DFT results

Compound & Space group & System & Functional & Remark & Result & experiment \\
\hline
Pb₄F₇I & No. 63 & neutral lead vacancy (4-fold site), supercell size: 24 atoms & WC & doubtful: the moment doesn't fit the electron count, so bands are partly filled on this k-mesh & theoretical largest eigenvalue gap in the neighborhood of the Fermi level 3.491 eV; theoretical E_LUMO − E_HOMO 0.000 eV & - \\
K₂TlCl₃ & No. 71 & neutral chlorine vacancy (site 2 of 2), supercell size: 30 atoms & r2SCAN+rVV10 & - & theoretical largest eigenvalue gap in the neighborhood of the Fermi level 2.662 eV; theoretical E_LUMO − E_HOMO 0.790 eV & - \\
AcCN2F & P21/m & Ge substituting for C, 1 in 6 & PBEsol & - & theoretical largest eigenvalue gap in the neighborhood of the Fermi level 2.218 eV; theoretical E_LUMO − E_HOMO 2.218 eV & - \\
α-As2Te3 & C2/m & - & HSE06+D3(BJ) & - & theoretical largest eigenvalue gap in the neighborhood of the Fermi level 0.615 eV; theoretical E_LUMO − E_HOMO 0.615 eV & band gap = 1.0 eV (monoclinic, 0 K) \\
Ba₂CrNbO₆ & No. 225 & substitutional zinc impurity at the chromium site, 1-in-4 replacement & r2SCAN & not the ground state & theoretical largest eigenvalue gap in the neighborhood of the Fermi level 1.710 eV; theoretical E_LUMO − E_HOMO 0.000 eV & - \\
HgZn₃Se₄ & No. 156 & - & r2SCAN & - & theoretical largest eigenvalue gap in the neighborhood of the Fermi level 0.693 eV; theoretical E_LUMO − E_HOMO 0.693 eV & - \\
SnZrCl₆ & No. 148 & substitutional antimony impurity at the tin site, 1-in-4 replacement & HSE06 & - & theoretical largest eigenvalue gap in the neighborhood of the Fermi level 2.461 eV; theoretical E_LUMO − E_HOMO 0.000 eV; total magnetic moment per cell 1 μB; maximum spin magnetic moment on a single atom 0.267 μB & - \\
Ca₂PbI₆ & No. 166 & neutral iodine vacancy (site 3 of 3), supercell size: 36 atoms & HSE06+D3(BJ) & - & theoretical largest eigenvalue gap in the neighborhood of the Fermi level 1.774 eV; theoretical E_LUMO − E_HOMO 0.665 eV; total magnetic moment per cell 1 μB; maximum spin magnetic moment on a single atom 0.104 μB & - \\
wurtzite InP & No. 186 & substitutional bismuth impurity at the indium site, 1-in-24 replacement & CAM-B3LYP & - & theoretical largest eigenvalue gap in the neighborhood of the Fermi level 3.068 eV; theoretical E_LUMO − E_HOMO 3.068 eV & InP (P63mc): band gap = 1.42 eV (nanostructure, 300 K, photoluminescence) \\
CsSnF₂Br & No. 8 & neutral tin vacancy, supercell size: 35 atoms & B3PW91 & - & theoretical largest eigenvalue gap in the neighborhood of the Fermi level 3.973 eV; theoretical E_LUMO − E_HOMO 3.973 eV & - \\
CdZn₆O₇ & No. 44 & - & HSE06 & - & theoretical largest eigenvalue gap in the neighborhood of the Fermi level 2.048 eV; theoretical E_LUMO − E_HOMO 2.048 eV & - \\
RbNa2AuO2 & Pnnm & Ca substituting for Na, 1 in 16 & GAM & - & theoretical largest eigenvalue gap in the neighborhood of the Fermi level 2.027 eV; theoretical E_LUMO − E_HOMO 0.000 eV & - \\
chalcopyrite CuAlTe₂ & - & substitutional niobium impurity at the copper site, 1-in-8 replacement & MS-B86bl & - & theoretical largest eigenvalue gap in the neighborhood of the Fermi level 0.358 eV; theoretical E_LUMO − E_HOMO 0.000 eV & undoped CuAlTe2 (I-42d): band gap = 2.06 eV \\
chalcopyrite ZnSiP2 & I-42d & Pt substituting for Zn, 12.5% Pt & HSE06 & - & theoretical largest eigenvalue gap in the neighborhood of the Fermi level 1.154 eV; theoretical E_LUMO − E_HOMO 0.000 eV & undoped ZnSiP2 (I-42d): band gap = 2.13 eV (77 K, pseudodirect or indirect, weak, E perpendicular to c, possibly defect-related, absorption) \\
MgCd₃S₄ & No. 156 & - & HSE06 & - & theoretical largest eigenvalue gap in the neighborhood of the Fermi level 2.548 eV; theoretical E_LUMO − E_HOMO 2.548 eV & - \\
orthorhombic MgSiN2 & Pna21 & Sb substituting for Mg, 1 in 8 & HSE06 & - & theoretical largest eigenvalue gap in the neighborhood of the Fermi level 1.206 eV; theoretical E_LUMO − E_HOMO 1.190 eV; total magnetic moment per cell 1 μB; maximum spin magnetic moment on a single atom 0.209 μB & undoped MgSiN2 (wurtzite-type superstructure, orthorhombic, Pna21): band gap = 5.6 eV (powder, X-ray absorption and emission spectroscopy) \\
YScIn₂N₄ & No. 10 & substitutional lead impurity at the scandium site, 1-in-4 replacement & HSE06 & doubtful: a missing or small moment may come from starting with too little spin, or none & theoretical largest eigenvalue gap in the neighborhood of the Fermi level 1.407 eV; theoretical E_LUMO − E_HOMO 0.000 eV; total magnetic moment per cell 0.000 μB; maximum spin magnetic moment on a single atom 0.000 μB & - \\
In₂Al₅Sb₇ & No. 119 & neutral indium vacancy, supercell size: 28 atoms & r2SCAN0 & doubtful: the moment doesn't fit the electron count, so bands are partly filled on this k-mesh & theoretical largest eigenvalue gap in the neighborhood of the Fermi level 0.974 eV; theoretical E_LUMO − E_HOMO 0.000 eV; total magnetic moment per cell 0.750 μB; maximum spin magnetic moment on a single atom 0.079 μB & - \\
In₂Si₂O₇ & No. 12 & substitutional hafnium impurity at the indium site, 1-in-6 replacement & r2SCAN & - & theoretical largest eigenvalue gap in the neighborhood of the Fermi level 3.524 eV; theoretical E_LUMO − E_HOMO 0.000 eV & - \\
SrZrSe₃ & No. 62 & substitutional bromine impurity at the selenium site (next to 3 Zr), 1-in-24 replacement & AM05 & - & theoretical largest eigenvalue gap in the neighborhood of the Fermi level 0.204 eV; theoretical E_LUMO − E_HOMO 0.000 eV & - \\
Sn₂PtS₃Se₃ & No. 156 & - & HSE06+D3(BJ) & - & theoretical largest eigenvalue gap in the neighborhood of the Fermi level 0.765 eV; theoretical E_LUMO − E_HOMO 0.765 eV & - \\
Mg2Si2P3As & C2 & Bi substituting for As, 1 in 8 & HSE06 & - & theoretical largest eigenvalue gap in the neighborhood of the Fermi level 1.770 eV; theoretical E_LUMO − E_HOMO 1.770 eV & - \\
ZrGeO₄ & No. 15 & substitutional copper impurity at the zirconium site, 1-in-4 replacement & PBEsol & doubtful: it relaxed to a cell whose proportions differ from the given one's by over 8% & theoretical largest eigenvalue gap in the neighborhood of the Fermi level 2.824 eV; theoretical E_LUMO − E_HOMO 0.000 eV & - \\
SiBi₄Te₇ & No. 164 & substitutional tin impurity at the bismuth site (site 1 of 2), 1-in-16 replacement & HSE06 & - & theoretical largest eigenvalue gap in the neighborhood of the Fermi level 0.607 eV; theoretical E_LUMO − E_HOMO 0.000 eV & - \\